InLiBr2I2 (#10) by GW (G0W0@PBE) -> theoretical lowest direct bandgap 3.030 eV
Ni2In-type SnMn2 by revPBE (remark: doubtful) -> DOS within ~0.2 eV of EF 0.706 states/eV per atom
Mo3WS8 (#44), +2% equibiaxial strain in (010), other strain components zero by GFN1-xTB (tight binding) -> hole effective mass (harmonic mean over directions) 1.217 mₑ
PtHfSi (#62) by PBEsol -> atomic volume 15.8 A^3/atom [expt.: volume 15.91 Å³/atom (diffraction)]
Sn3Ge2 (#166), in the Pb3Ge2 lattice by rVV10 -> DOS within ~0.2 eV of EF 0.559 states/eV per atom
NbTaN2 (#174), +3% equibiaxial strain in (0001), other strain components zero by PET-MAD-S 1.6 (machine-learned potential) -> strain energy 41.82 meV atom⁻¹, average in-plane stress (tensile positive) 18.64 GPa
gallium (Ga) (#64), (001)-plane biaxial strain: -1.5% by PBEsol -> atomic volume 19.0 A^3/atom [expt.: unstrained Ga (Cmce): volume 19.47 Å³/atom (diffraction)]
rock-salt zirconium nitride (#225) by TPSS -> DOS within ~0.2 eV of EF 0.333 states/eV per atom, ⟨vF⟩ 10.20 10⁵ m/s, polycrystalline shear modulus in the Voigt-Reuss-Hill approximation 154.7 GPa, E_Hill 386.8 GPa, C11 563.2 GPa, C12 105.8 GPa [expt.: shear modulus 157 GPa (cubic rocksalt), Young's modulus 510 GPa (fcc), C11 471 GPa (rock salt), C12 88 GPa (rock salt)]